Simulation summary

We ran PBE+D3(BJ) on S₂Te₂TiW (space group P3m1, trigonal) and found that its theoretical VBM–CBM gap is 0.00 eV.
When S₇SeSn₄ (space group R3m, rhombohedral) (-0.75% uniaxial strain along [1-100]) is calculated with PBE, the average volume per atom is 24.8 Å³ per atom.
We ran rev-vdW-DF2 on SnTaTe₄ (space group P6̄m2, hexagonal) and found that its formation energy per atom is -0.11 eV per atom.
When tantalum(V) oxide (space group Cmmm, orthorhombic) (+1.5% uniaxial strain along [100]) is calculated with PBE, the a-axis lattice constant is 3.929 Å, the unit-cell edge length b is 13.05 Å, the c is 3.889 Å, the ρ is 7.363 g/cc, the average nearest-neighbor distance ⟨d_NN⟩ is 1.955 Å and the smallest first-neighbour distance of tantalum is 1.915 Å. In the lab, unstrained Ta2O5 (α, tetragonal) shows a density of 8.37 g/cm³.
When PbS₂Zn (space group R3̄m, rhombohedral) is calculated with PET-OMat-S (machine-learned potential), the c44 is 22.61 GPa, the Poisson's ratio (Hill) is 0.424, the polycrystalline P-wave velocity is 3.422 km s⁻¹, the S-wave velocity of the polycrystalline material is 1.240 km s⁻¹ and the Debye temperature from elastic wave velocities is 151.0 K.
We ran rigid-ion Morse (force field) on high-temperature clinoenstatite (MgSiO3) (space group C2/c) (+0.75% biaxial strain in the (001) plane) and found that its strain energy is 0.559 meV per atom and its average in-plane stress (σ_xx + σ_yy)/2 (tensile > 0) is 1.035 GPa.
When AlCd (space group R3̄m, rhombohedral) (on the lattice of MgAl) is calculated with PBE (remark: without LO-TO splitting), the highest phonon wavenumber at q = 0 (without LO–TO splitting) is 227 cm⁻¹.
When vacancy-ordered double perovskite cesium hexachlorostannate(IV) (+1.5% biaxial strain in the (001) plane, other dimensions held) is calculated with HSE06@PBE, the theoretical VBM–CBM gap is 4.06 eV. When unstrained Cs2SnCl6 (Fm-3m) is measured, the optical gap is 4.53 eV (powder, diffuse reflectance).
When Fe₃Zn (space group Pm3̄m, cubic) (on the lattice of Fe3Ag) is calculated with PBEsol, the bulk modulus is 118 GPa.
When 2H-carborundum (space group P6₃mc, hexagonal) is calculated with PBE, the energy relative to the R3m phase is 3.29 meV per atom.
When GeSi7 (space group Pmm2) (+3% shear strain between [100] and [010]) is calculated with LDA (remark: doubtful: the gap is so narrow that the bands may be inverted), the effective mass of electrons is 0.26 m_0.
We ran PBE0@PBE on γ-NOTa and found that its theoretical VBM–CBM gap is 4.17 eV. Experimentally, it has an optical gap of 2.15 eV (roughly, at an unstated temperature).
We ran AM05 on MoW (space group Cmmm, orthorhombic) and found that its formation energy per atom is -0.01 eV per atom.
We ran PBEsol on Ga₂HgO₆Pb₂ (space group R3̄m, rhombohedral) and found that its ρ is 7.664 g/cc, its average nearest-neighbor distance ⟨d_NN⟩ is 1.938 Å, its a-axis lattice constant is 5.920 Å, its c is 18.21 Å and its avg. NN distance at the Pb site (3 neighbors) is 2.340 Å.
When CaMn₂Pb₂ (space group I4/mmm, tetragonal) (spins alternating (001) planes) is calculated with WC, the average DOS within approximately ±0.4 eV of the Fermi level is 0.711 states/eV per atom and the highest spin moment of any atom is 3.762 Bohr magnetons.
When KMgSb (space group P4/nmm, tetragonal) is calculated with r2SCAN0, the theoretical E_g (direct) is 2.959 eV.